Simulation summary

Formula  Symmetry  Case  Theory  Remark  Result  measured
CdIn4Sb4Se  R3m, no. 160  -  HSEsol  -  calculated band gap 0.19 eV  -
Y4Sb3S  Pmm2, no. 25  -  r²SCAN  -  density 5.450 g/cm³; mean distance to the nearest neighbour 3.030 Å; lattice constant a 4.262 Å; lattice constant b 7.292 Å; lattice constant c 7.382 Å; mean distance from the S site to its 6 nearest neighbours 3.011 Å  -
Ca3MgMo4O16  C2, no. 5  +4.5% [001]/[010] shear strain  r²SCAN  doubtful  hole mass (harmonic mean over directions) 4.918 m_e  -
Fe2CoMn3  P2/m, no. 10  lattice parameters set to Fe2CoPt3 values  r²SCAN  -  density of states within about 0.2 eV of the Fermi level 0.579 states/eV per atom; spin polarisation near the Fermi level -53.64 %; largest spin moment on one atom 3.842 μB  -
Ti4PtS10  C2/m, no. 12  +1% isotropic strain within the (001) plane  r2SCAN+rVV10  -  calculated smallest direct gap 0.551 eV  -
Nb4Mn  I4/m, no. 87  -  GGA-PBEsol  -  elastic constant C33 317.8 GPa; elastic constant C44 37.24 GPa; Poisson's ratio (Hill average) 0.392; longitudinal speed of sound in a polycrystal 5.451 km/s; transverse speed of sound in a polycrystal 2.300 km/s; elastic Debye temperature 306.7 K  -
Ti2RuGe2  P4/mbm  -  r²SCAN  -  volume 15.4 Å³ per atom  -
W6CoMn2Ni3  P4mm, no. 99  lattice parameters set to Fe6CoMn2Ni3 values  GGA-PBEsol  -  density of states within about 0.4 eV of the Fermi level 0.792 states/eV per atom  -
calcio-olivine (calcium orthosilicate)  -  -  r2SCAN+rVV10  -  calculated smallest direct gap 4.750 eV  -
C9H7P3  P-1  on the lattice of C9H7As3  rVV10  -  mean distance to the nearest neighbour 1.245 Å; mean distance from the P site to its first shell of neighbours 1.720 Å  -
MnGa2Al6  P-6, no. 174  -  DFT-LDA  doubtful: it includes the strain energy of another functional's geometry  energy relative to the P-62m order with 0% unlike pairs 66.03 meV/atom  -
Au3In4Sn  P4mm  -  optB88-vdW  -  density of states within about 0.2 eV of the Fermi level 0.349 states/eV per atom  -
Au2Co2TeO6  C2/m  +1.5% biaxial strain in the (010) plane  optB86b-vdW+SOC  -  density of states within about 0.4 eV of the Fermi level 0.556 states/eV per atom; largest spin moment on one atom 2.525 μB; largest orbital moment on one atom, in size 0.213 μB  -
Cu2CoTiSe4  I-42m, no. 121  -  GGA-PBEsol  -  volume 20.7 Å³ per atom  -
V4Zr  I4/m, no. 87  -  PET-OMat-S (machine-learned potential)  -  formation energy 0.12 eV per atom  -
Nb2TiMo  P4/mmm, no. 123  -  PET-OMat-S (machine-learned potential)  -  lowest optical phonon at the zone centre (negative if imaginary) 111.8 cm⁻¹  -
beta-titanium  -  -  PET-OMat-S (machine-learned potential)  -  volume 17.2 Å³ per atom  volume = 17.68 Å³/atom (298 K, diffraction)
Na2Li4UO6  P-3m1, no. 164  -  GGA-PBEsol  without LO-TO splitting  highest zone-center phonon 742 cm⁻¹  -
Y4Si5Ge3  C2, no. 5  -  GGA-PBEsol  -  formation energy -0.60 eV per atom  -
Sn4FeAl2O  P-3m1, no. 164  -  r²SCAN  -  magnetic moment 0.29 μB per atom  -
NaNbWO6  P-42_1m, no. 113  +1% isotropic strain within the (001) plane  WC  -  calculated smallest direct gap 2.478 eV  -
CaCuBi  F-43m, no. 216  -  PET-OMat-S (machine-learned potential)  -  formation energy -0.46 eV per atom  -
WMoSSe3  Pm, no. 6  +1.6% uniaxial strain parallel to [010]  r2SCAN+D3(BJ)  doubtful  electron effective mass 0.71 electron masses  -
WMoCo  Imm2, no. 44  -  DFT-LDA  doubtful: it includes the strain energy of another functional's geometry  formation energy 0.25 eV per atom  -